Calculated properties

Crystal; Space group; System; measured; Functional; Remark; Result
CdHg4Te5; I-4; -; Hg0.8Cd0.2Te (alloy, F-43m): highest zone-centre phonon = 151.5 cm⁻¹ (film, 300 K, far-infrared reflectivity); PET-OMAD-S (machine-learned potential); without LO-TO splitting; maximum zone-center phonon frequency (no LO-TO splitting) 147 1/cm
Sc2SbBi; P63/mmc; -; -; r2SCAN meta-GGA; -; "unit-cell parameter a 4.210 angstrom; unit-cell edge length c 13.82 angstrom; crystal density 6.588 g/cm³; mean NN distance 2.961 angstrom; minimum first-shell distance around Bi 3.025 angstrom; maximum distance from Bi to its first-shell neighbors 3.025 angstrom"
YNi3Al4; Im-3m; -; -; r2SCAN meta-GGA; doubtful: the cell and its end members may not have kept one structure; excess enthalpy over a mechanical mixture of Pm-3m YAl and Pm-3m NiAl 599.4 meV/atom
Hf2Ti2As; P-3m1; -; -; HSE06 hybrid DFT; -; atomic volume 19.8 Å³ per atom
MnTaGaC; P-3m1; -; -; DFT (PBEsol); -; magnetic moment per atom 0.54 Bohr magnetons per atom
Mn2CoSn; F-43m; +2% biaxial strain in the (111) plane; -; r2SCAN meta-GGA; -; lowest zone-center optical phonon frequency (negative if imaginary) 120.2 1/cm
Y2ScInN4; Pmmm; -; -; DFT (PBEsol); doubtful; "mean high-frequency relative permittivity 11.16; static refractive index n(0) averaged over directions 3.341"
AlB2-type CrB2; P6/mmm; -; ordered moment = 0.5 μB (hexagonal C32 (AlB2-type), single crystal, for Cr, neutron scattering); r2SCAN meta-GGA; -; "DOS within ~0.2 eV of EF 0.400 states/eV per atom; Fermi-surface average of vF 3.228 10⁵ m/s; DOS spin polarization near EF 68.25 %; maximum local spin moment 2.082 Bohr magnetons"
corundum-type In2S3; -; -3% biaxial strain in the (11-20) plane; unstrained In2S3 (β, tetragonal, spinel type, I41/amd): smallest direct gap = 2.03 eV; r2SCANh; -; calculated direct band gap 1.974 eV
CaZnO2; P-4m2; -; -; DFT (PBEsol); -; "crystal density 4.396 g/cm³; mean NN distance 2.065 angstrom; unit-cell parameter a 3.830 angstrom; unit-cell edge length c 3.539 angstrom; mean distance d_avg of the 4 nearest atoms from the Ca site 2.248 angstrom"
TiIrP; P-62m; -; -; DFT (PBEsol); -; calculated bandgap 0.00 eV
Ta2GaC; R-3m; -; -; r2SCAN meta-GGA; -; resistivity ρ at 300 K 32.1 μΩ-cm
K2YO6I; Fm-3m; +3% biaxial strain in the (001) plane; -; HSE06 hybrid DFT; -; "crystal density 4.456 g/cm³; mean NN distance 2.125 angstrom; minimum first-shell distance around Y 2.190 angstrom; maximum distance from Y to its first-shell neighbors 2.338 angstrom; strain component in the direction normal to (001) -1.151 %"
SrCaAuAs; F-43m; -; -; HSE06 hybrid DFT; -; lowest zone-center optical phonon frequency (negative if imaginary) 65.27 1/cm
Cd2PbSSeTe; I4mm; -; -; r2SCAN meta-GGA; -; DOS within ~0.2 eV of EF 0.185 states/eV per atom
SrGeTe2; R-3m; -; -; DFT (PBEsol); -; atomic volume 31.0 Å³ per atom
3R-NbS2; -; +1% biaxial strain in the (0001) plane, other dimensions held; unstrained NbS2 (P63/mmc): band gap = 0 eV (a metal, no gap); HSE06+D3(BJ); -; calculated bandgap 0.00 eV
TiRu2Al3; P4/mmm; -; -; DFT (PBEsol); -; "product of resistivity and electron mean free path in the ab plane 8.465 10⁻¹⁶ Ω m²; c-axis resistivity scaling figure of merit (ρ0λ) 18.71 10⁻¹⁶ Ω m²; polycrystalline Poisson's ratio ν (Hill average) 0.274; longitudinal wave speed cL in a polycrystal 6.633 km s⁻¹; polycrystalline shear wave velocity 3.704 km s⁻¹; ΘD (elastic) 507.7 K"
Zn4TaNbN6; C2; -; -; PET-OMat-S (machine-learned potential); -; atomic volume 12.8 Å³ per atom
KCuTe; Cmcm; -; KCuTe (P63/mmc): volume = 28.57 Å³/atom (diffraction); DFT-LDA; -; atomic volume 37.6 Å³ per atom
Ba2SrCaSe4; P2/m; -; -; DFT (PBEsol); -; bulk modulus B 44 GPa
W2Mo2Te3S3Se2; Pm; -; -; r2SCAN+rVV10; -; "average distance from S to its 3 nearest neighbors 2.404 angstrom; average distance from Te to its 3 nearest neighbors 2.725 angstrom"
GaGeSb; P-3m1; -; -; PET-OMAD-S (machine-learned potential); -; formation energy -0.01 eV/atom
Ag4Zn2InGa; Cmmm; +1.5% uniaxial strain along [001]; -; HSE06 hybrid DFT; -; atomic volume 17.5 Å³ per atom
ZrTiPbO2; Cmcm; -; -; DFT (PBEsol); doubtful; bulk modulus B 85 GPa
9R Cu; -; -; -; HSE12; -; "DOS within ~0.2 eV of EF 0.224 states/eV per atom; Fermi-surface average of vF 14.39 10⁵ m/s"
Na2InGaTe4; I-42m; -; -; DFT (PBEsol); -; lowest zone-center optical phonon frequency (negative if imaginary) 33.16 1/cm
Cu2HgPbS4; I-42m; +2% biaxial strain in the (001) plane; -; PET-OMat-S (machine-learned potential); -; atomic volume 23.0 Å³ per atom
FrKF2; R-3m; -; -; DFT (PBEsol); -; "elastic stiffness constant C33 41.99 GPa; elastic stiffness constant C44 16.24 GPa; polycrystalline Poisson's ratio ν (Hill average) 0.289; longitudinal wave speed cL in a polycrystal 2.905 km s⁻¹; polycrystalline shear wave velocity 1.582 km s⁻¹; ΘD (elastic) 184.1 K"
Mg2SSe; R-3m; -; -; DFT (PBEsol); -; atomic volume 18.8 Å³ per atom
ZrRuPtZn; Pmmm; -; -; SG4; -; formation energy -0.65 eV/atom
Co2HfSi2; I4/mmm; -; -; DFT (PBEsol); -; formation energy -0.83 eV/atom